We ran SevenNet-l3i5 (machine-learned potential) on GdTeCl in P4/nmm and found that its bulk modulus is 59 GPa.
We ran PET-OMat-S (machine-learned potential) on GaBP$_{2}$ in P-4m2, tetragonal and found that its bulk modulus is 110 GPa.
When Mg$_{3}$SnSe$_{4}$ in I-42m, tetragonal is calculated with HSE06, the calculated band gap is 1.7 eV.
We ran r2SCAN on BaSrBiSbO6 in Cm and found that its lattice constant a is 10.30 Å, its lattice constant b is 5.981 Å, its lattice constant c is 6.043 Å, its density is 7.093 g/cm³, its mean distance to the nearest neighbour is 2.151 Å and its β of the conventional cell is 125.0 °.
We ran SevenNet-l3i5 (machine-learned potential) on Zr$_{6}$CB$_{5}$ in P4/mmm, tetragonal and found that its shear modulus (Hill average) is 98.58 GPa, its Young's modulus (Hill average) is 250.0 GPa, its elastic constant C11 is 306.2 GPa, its elastic constant C12 is 182.1 GPa, its elastic constant C13 is 46.52 GPa and its elastic constant C33 is 454.9 GPa.
When Pd3In in Pmm2 is calculated with PBEsol, the Poisson's ratio (Hill average) is 0.406, the longitudinal speed of sound in a polycrystal is 4.300 km/s, the transverse speed of sound in a polycrystal is 1.710 km/s and the elastic Debye temperature is 230.1 K.
We ran r2SCAN on TaMoN in P4/nmm, tetragonal and found that its density of states within about 0.2 eV of the Fermi level is 0.257 states/eV per atom, its shear modulus (Hill average) is 178.9 GPa, its Young's modulus (Hill average) is 452.8 GPa, its elastic constant C11 is 593.1 GPa, its elastic constant C12 is 218.8 GPa and its elastic constant C13 is 188.8 GPa.
We ran HISS on CoZn in Pm-3m, cubic (remark: doubtful) and found that its largest spin moment on one atom is 1.918 μB.
When Ta2Nb3V in R-3m is calculated with TPSS, the density of states within about 0.4 eV of the Fermi level is 1.030 states/eV per atom.
When Ca2PtAu in Amm2 is calculated with r2SCAN, the density of states within about 0.2 eV of the Fermi level is 0.339 states/eV per atom and the mean Fermi velocity is 6.621 10⁵ m/s.
We ran r2SCAN on BaSrB$_{2}$Se$_{5}$ in P1, triclinic and found that its calculated band gap is 2.4 eV.
When SrPb$_{2}$O$_{2}$Cl$_{2}$ in C2/m, monoclinic is calculated with rVV10, the bulk modulus is 29 GPa.
Experimentally, YTaO4 (C2/c) has an optical gap of 5.0 eV (single crystal, absorption edge from Tauc plots of polarized transmittance). When M-YTaO4 in C2/c is calculated with TM, the calculated band gap is 4.2 eV.
When LiBaAs in P-6m2, hexagonal is calculated with PET-MAD-S 1.6 (machine-learned potential) (remark: without LO-TO splitting), the top optical phonon is 345 cm-1.
We ran optB88-vdW on HfTiSe4 in P2/m (at 1 GPa) and found that its volume is 23 Å³/atom.
We ran AM05 on Sr$_{2}$GeO$_{4}$ in P2$_{1}$/m, monoclinic and found that its energy of formation is -2.5 eV/atom.
We ran optB86b-vdW on TaSi in I41/amd (on the lattice of TaAl) and found that its density of states within about 0.2 eV of the Fermi level is 0.770 states/eV per atom and its mean Fermi velocity is 4.297 10⁵ m/s.
We ran HSE06+D3(BJ) on Hf$_{2}$ZrS$_{2}$Se$_{4}$ in C2/m, monoclinic and found that its bulk modulus is 43 GPa.
We ran r2SCAN+rVV10+SOC on CdInAlSe$_{3}$Te in P1, triclinic (remark: doubtful: it includes the strain energy of another functional's geometry) and found that its energy of formation is -0.7 eV/atom.
We ran HLE17 on Ca$_{2}$ThTe$_{2}$S$_{2}$ in Cmmm, orthorhombic (remark: doubtful) and found that its hole mass (harmonic mean over directions) is 0.637 m_e.
We ran PET-OMAD-S+D3(BJ) (machine-learned potential) on ordered Rb$_{0.5}$K$_{0.5}$Ba$_{0.5}$Sr$_{0.5}$Cl$_{3}$ in R3, rhombohedral and found that its elastic constant C44 is 14.15 GPa, its Poisson's ratio (Hill average) is 0.315, its longitudinal speed of sound in a polycrystal is 3.515 km/s, its transverse speed of sound in a polycrystal is 1.827 km/s and its elastic Debye temperature is 188.9 K.
We ran PBEsol on Zn$_{2}$VO$_{4}$ in Fd-3m, cubic and found that its net moment is 0.1 μB/atom.
When ordered BeZn$_{0.5}$Cd$_{0.5}$Se$_{2}$ in Pc, monoclinic is calculated with SCAN (remark: doubtful: it includes the strain energy of another functional's geometry), the energy of formation is -0.8 eV/atom.
When ordered In$_{0.75}$Ga$_{0.25}$P$_{0.5}$Sb$_{0.5}$ in Cm, monoclinic (P = 3 GPa) is calculated with HSE06, the calculated smallest direct gap is 0.529 eV.